Computed values

Calculations on TiAl (P63/mmc) with EAM (force field) yield a volume per atom of 17.5 A^3/atom.

Calculations on HfNbRuZn (I4/mmm) with r²SCAN yield a volume per atom of 16.6 A^3/atom.

With PET-OMat-S (machine-learned potential), we obtain for SrCaNI (P-3m1) a volume per atom of 25.2 A^3/atom.

Experimentally, LuRu (Pm-3m) has a volume of 18.45 Å³/atom (diffraction). Calculations on LuRu (Pm-3m) with HSEsol+SOC yield a volume per atom of 17.8 A^3/atom.

With SevenNet-0 (machine-learned potential), we obtain for BaPt2Ga2 (I4/mmm) a volume per atom of 21.6 A^3/atom.

Calculations on Cd2MgS3 (P6_3mc) with r²SCAN yield a volume per atom of 24.5 A^3/atom.

Calculations on BaFGeSc (P4/nmm) with SevenNet-0 (machine-learned potential) yield a volume per atom of 25.2 A^3/atom.

With GGA-PBEsol, we obtain for Ca3S2Se (P-3m1) (biaxially strained by -3.6% in the (10-10) plane) a volume per atom of 22.2 A^3/atom.

Calculations on CsCu3Se2 (P-3m1) with GGA-PBEsol yield a volume per atom of 28.6 A^3/atom.

With mBEEF, we obtain for H4La4S2SeTe (C2/m) (biaxially strained by +0.8% in the (001) plane) a volume per atom of 20.0 A^3/atom.

Calculations on AuNbScTi (P4mm) with HSE yield a volume per atom of 18.4 A^3/atom.

In the lab, Co2Yb (Fd-3m) shows a volume of 15.04 Å³/atom (diffraction). Calculations on Co2Yb (I4_1/amd) with r²SCAN yield a volume per atom of 15.0 A^3/atom.

With r2SCAN50, we obtain for CdCu2SSe3Sn (Cm) a volume per atom of 23.6 A^3/atom.

With r²SCAN, we obtain for As2CaSi (I-42d) a volume per atom of 24.2 A^3/atom.

Experimentally, TlInS2 (R-3m) has a volume of 23.39 Å³/atom (diffraction). Calculations on TlInS2-II (R-3m) with vdW-DF2 yield a volume per atom of 27.8 A^3/atom.

Calculations on AlAu2La (R-3m) with LDA yield a volume per atom of 21.6 A^3/atom.